Calculated properties

formula; space group; system; measured; theory; remark; bulk modulus [GPa]
Ni2SiO4; Fd-3m; -; bulk modulus = 214 GPa (spinel, powder, static compression XRD); r²SCAN+rVV10; -; 232
CdSb; Pbca; -; -; rev-vdW-DF2; -; 42
ilmenite magnesium metatitanate; -; -; bulk modulus = 161 GPa (single crystal, high-pressure single-crystal X-ray diffraction); rev-vdW-DF2, under hydrostatic pressure; -; 167
ZrW2O8; P213; -; bulk modulus = 72.5 GPa (cubic); DFT (LDA); -; 105
rock-salt calcium telluride; -; -; bulk modulus = 42 GPa (powder); BEEF-vdW; -; 35
spinel zinc thiochromite; -; -; bulk modulus = 96 GPa (300 K, synchrotron powder XRD in a diamond anvil cell with helium); DFT-HSE06; -; 96
phenakite (beryllium silicate); -; -; bulk modulus = 201 GPa (phenakite, high-pressure diffraction); LAK; -; 190
potassium magnesium carbonate; R-3m; -; bulk modulus = 57 GPa (single crystal, synchrotron single-crystal XRD in a diamond-anvil cell); MS2; -; 61
La3S4; I-43d; -; bulk modulus = 71.3 GPa (experimental value quoted in Table 1); optB88-vdW; -; 79
alpha-tungsten monoboride; I41/amd; -; bulk modulus = 381 GPa (powder, radial X-ray diffraction in a diamond anvil cell to 36 GPa); BEEF-vdW; -; 343
rock-salt sodium iodide; -; -; bulk modulus = 15.1 GPa (piston volume); MS2; -; 16
rock-salt hafnium mononitride; -; -; bulk modulus = 306 GPa (rock salt, from single-crystal elastic constants); r²SCAN+rVV10; -; 289
rock-salt yttrium antimonide; -; -; bulk modulus = 58 GPa; r²SCAN+D3; -; 66
ErVO4; I41/amd; -; bulk modulus = 134 GPa (single crystal, single-crystal XRD in helium); PBE+U; -; 133
orthorhombic osmium diboride; Pmmn; -; bulk modulus = 343 GPa (equation of state); PBEsol, Reuss's bound at 300 K, on the crystal relaxed again in that; -; 314
BaV6O11; P63/mmc; -; -; DFT (LDA); -; 231
scandium aluminate perovskite; -; -; bulk modulus = 218 GPa (orthorhombic perovskite, 298 K); PBEsol, Reuss's bound at 300 K, on the crystal relaxed again in that; -; 206
NbIr; P4/mmm; -; bulk modulus = 301 GPa (CuAu type); MS2; -; 284
1T-titanium diselenide; -; -; -; rVV10; -; 39
B6O; R-3m; -; bulk modulus = 228 GPa; PBE+D3; -; 234
YAB (yttrium aluminum borate); R32; -; -; DFT (LDA); -; 210
3C-silicon carbide; -; geometry optimized with r2SCAN; bulk modulus = 224 GPa (β (cubic)); AFQMC, under hydrostatic pressure; in a supercell of 8 atoms, carried to the infinite crystal by the RPA; 228
cubic BaZrO3; Pm-3m; -; -; optB86b-vdW; -; 159
manganese metasilicate clinopyroxene; -; -; bulk modulus = 102 GPa (clinopyroxene P21/c); vdW-DF3-opt2, Reuss's bound, as under hydrostatic pressure; -; 72